First-principles data

At the DFT (PBEsol) level, monoclinic tantalum vanadium selenide (TaVSe₅) in Pm, No. 6 shows a density of 5.365 g/cm³, a mean distance to the nearest neighbour of 2.382 Å, a lattice constant a of 6.551 Å, a lattice constant b of 3.884 Å, a lattice constant c of 7.625 Å and a β of the conventional cell of 90.70 °.

At the PBE+U level, Ca3FeGe2O8 in C2/c shows a largest spin moment on one atom of 3.740 μB.

At the DFT (PBE) level, cubic barium titanate (remark: doubtful) shows a hole mass (harmonic mean over directions) of 1.140 m_e.

According to DFT-LDA, rhombohedral sodium bismuthate (NaBiO₃) in R3c, No. 161 (initial space group R3c) has a volume of 13 Å³ per atom. As measured, NaBiO3 (R-3) has a volume of 14.30 Å³/atom (diffraction).

At the r2SCAN meta-GGA level, monoclinic ClFK₂O₄S₂ in Pm, No. 6 (ε_[100] = -1%, uniaxial) (remark: doubtful) shows a hole mass (harmonic mean over directions) of 0.611 m_e.

At the PBE+D3(BJ) level, rutile TiO2 in P42/mnm shows a calculated band gap of 1.9 eV. Measurements on it find a band gap of 3.05 eV (rutile, 298 K).

At the revPBE level, tetragonal ordered Zr₀.₂₅Ti₀.₇₅O₂ in P-4m2, No. 115 shows a calculated smallest direct gap of 2.271 eV.

According to SevenNet-l3i5 (machine-learned potential), TiSiO4 in P-3m1 has a volume of 21 Å³ per atom.

According to DFT (PBE), Pd3Ni3GeSi2 in P-6 has a formation energy of -0.6 eV per atom.

According to DFT (PBEsol), cubic ordered Ti₀.₅Hf₀.₅Fe₂ in F-43m, No. 216 (remark: doubtful) has a formation energy of -0.4 eV per atom.

At the DFT (PBE) level, tetragonal barium iron tantalate (Ba₂FeTaO₆) in P4/mmm, No. 123 (ferromagnetic order) shows a density of states within about 0.4 eV of the Fermi level of 0.188 states/eV per atom, a spin polarisation near the Fermi level of -48.42 % and a largest spin moment on one atom of 3.576 μB.

According to SevenNet-0 (machine-learned potential), orthorhombic rubidium tetrachlorocuprate (Rb₂CuCl₄) in Cmce, No. 64 (+2% biaxial strain parallel to (001), zero out-of-plane strain) has an energy relative to the unstrained cell of 2.562 meV/atom and a mean in-plane stress, positive in tension of 0.652 GPa.

At the r2SCAN meta-GGA level, rhombohedral lithium silver chloride (LiAgCl₂) in R-3m, No. 166 shows an electron effective mass of 0.41 electron masses.

At the DFT (PBEsol) level, a freestanding sheet of niobium diselenide (NbSe₂) (biaxial strain ε_∥ = +1%) shows a density of states within about 0.2 eV of the Fermi level of 0.922 states/eV per atom.

According to HSE06@PBE, orthorhombic ordered ZnSe₀.₂Te₀.₈ in Imm2, No. 44 has a calculated smallest direct gap of 1.877 eV.

At the DFT (PBE) level, cubic intermetallic BaHfAl₄ in F-43m, No. 216 (+2% biaxial strain parallel to (111), zero out-of-plane strain) (remark: doubtful) shows an energy relative to the unstrained cell of 7.606 meV/atom.